V2Pd8Cu (Immm, #71)
functional: r²SCAN
total magnetic moment per atom: 0.0 Bohr magnetons per atom

Gd3NbO7 (Pnma, #62)
functional: r²SCAN
total magnetic moment per atom: 0.0 Bohr magnetons per atom

EuAl4 (I4/mmm, #139)
functional: r²SCAN
total magnetic moment per atom: 1.4 Bohr magnetons per atom
experiment: saturation moment per atom = 1.36 μB (tetragonal BaAl4-type, single crystal, in a saturating field, 2 K, magnetisation versus field)

CeAm2P3 (Immm)
functional: r2SCAN+rVV10
total magnetic moment per atom: 2.2 Bohr magnetons per atom

Ta2Co2Au (P4/mbm)
functional: r²SCAN
total magnetic moment per atom: 0.0 Bohr magnetons per atom

Zn2PaBr8 (C2/m, #12)
functional: r2SCAN+rVV10
total magnetic moment per atom: 0.1 Bohr magnetons per atom

pyrite-type NiSe2
functional: r²SCAN
total magnetic moment per atom: 0.0 Bohr magnetons per atom

NaMg2VF8 (Cmmm, #65)
functional: r2SCAN+U
total magnetic moment per atom: 0.2 Bohr magnetons per atom

CaCu2F6 (C2/m, #12)
functional: r2SCAN+U
total magnetic moment per atom: 0.0 Bohr magnetons per atom

AgCu3O4 (P4_2/m, #84)
functional: r²SCAN
total magnetic moment per atom: 0.0 Bohr magnetons per atom

Ti3NbZn8 (P3m1, #156)
functional: r²SCAN
total magnetic moment per atom: 0.0 Bohr magnetons per atom

VCo8 (I4/mmm, #139)
functional: r²SCAN
total magnetic moment per atom: 1.3 Bohr magnetons per atom